DFT results

intermetallic LuPt2Al2 in P4/nmm / PBEsol / cell volume per atom 18 Å³/atom
simple cubic Bi / PBEsol / cell volume per atom 33 Å³/atom [observed: Bi (R-3m): volume = 34.99 Å³/atom (4 K, diffraction)]
intermetallic W3Co2Al3 in P-62m / MACE-MPA-0 (machine-learned potential) / cell volume per atom 14 Å³/atom
ordered In0.5Ga0.5As in Pmm2 / OFR2 / cell volume per atom 21 Å³/atom
C6H11Cl3O2 in P21/c, at 4 GPa / PET-MAD-S 1.6+D3(BJ) (machine-learned potential) / cell volume per atom 8 Å³/atom [observed: C6H11Cl3O2 (P21/c) at ambient pressure: volume = 10.45 Å³/atom (223 K, diffraction)]
BePbN2 (beryllium lead nitride) in I-42d / PBEsol / cell volume per atom 12 Å³/atom
Sn2TaSSe5 in P3m1, -0.75% biaxial strain in the (0001) plane / rev-vdW-DF2 / cell volume per atom 24 Å³/atom
intermetallic Zn5MnPt6 in Immm / HSE06 (remark: not the ground state) / cell volume per atom 14 Å³/atom
Y2Ir6B (yttrium iridium boride) in Fm-3m / HSE06 / cell volume per atom 15 Å³/atom
intermetallic Os4FeGa5 in P4/mmm, -1.6% biaxial strain in the (110) plane / PBEsol / cell volume per atom 13 Å³/atom
intermetallic Ir4ZnGa3 in P4/mmm / LDA / cell volume per atom 13 Å³/atom
rocksalt GaTe / HSE06 / cell volume per atom 25 Å³/atom [observed: GaTe (C2/m): volume = 29.94 Å³/atom (diffraction)]
S in P3221 / PBEsol / cell volume per atom 25 Å³/atom [observed: S (Fddd): volume = 25.76 Å³/atom (298 K, diffraction)]
intermetallic Ti3Mo5 in P4/mmm / EAM (force field) / cell volume per atom 16 Å³/atom
post-perovskite MgGeO3 in Cmcm / PBEsol / cell volume per atom 9 Å³/atom [observed: MgGeO3 (C2/c): volume = 10.88 Å³/atom (293 K, diffraction)]
Sn2SiSe3S in Cc / PBEsol / cell volume per atom 27 Å³/atom
As2Se3 in P-3m1 / vdW-DF3-opt2 / cell volume per atom 24 Å³/atom [observed: As2Se3 (P21/c): volume = 25.93 Å³/atom (diffraction)]
intermetallic FeCo4Pd in P3m1 / EAM (force field) / cell volume per atom 12 Å³/atom
La2NiVO6 in R-3, at 1.5 GPa / r2SCAN / cell volume per atom 12 Å³/atom
Mg3LuTe4 (magnesium lutetium telluride) in Cmmm / r2SCAN / cell volume per atom 27 Å³/atom
hexagonal graphite (C), +1.5% uniaxial strain along [1-100] / rVV10 / cell volume per atom 9 Å³/atom [observed: unstrained C (P63/mmc): volume = 8.82 Å³/atom (diffraction)]
La4PtNi2Pd in Pmm2 / r2SCAN / cell volume per atom 24 Å³/atom
ordered Cd0.4Hg0.6Se0.4Te0.2S0.4 in Pm, at 1.5 GPa / Stillinger-Weber (force field) / cell volume per atom 27 Å³/atom
YGe3 (yttrium germanide) in Cmcm / r2SCAN+D3(BJ)-ATM / cell volume per atom 20 Å³/atom
Mg2CdHg2Te5 in F222 / r2SCAN / cell volume per atom 35 Å³/atom
Ag2Bi2ZrO4Se2 in I4/mmm, +0.75% biaxial strain in the (001) plane / r2SCAN / cell volume per atom 17 Å³/atom
intermetallic FePt5 in Cmmm / PBEsol / cell volume per atom 15 Å³/atom
Al2Ga2BAs5 in R3m / r2SCAN / cell volume per atom 21 Å³/atom
Ba3GaO (barium gallium oxide) in Pm-3m / HSE06 / cell volume per atom 32 Å³/atom
intermetallic Mn3Ni5 in Cmmm, -1% uniaxial strain along [010] / PBEsol / cell volume per atom 11 Å³/atom
intermetallic ScMn2Ga4 in I4/mmm / HSE06 (remark: doubtful) / cell volume per atom 17 Å³/atom
AgCo2Sn4 in R-3m / PBEsol / cell volume per atom 19 Å³/atom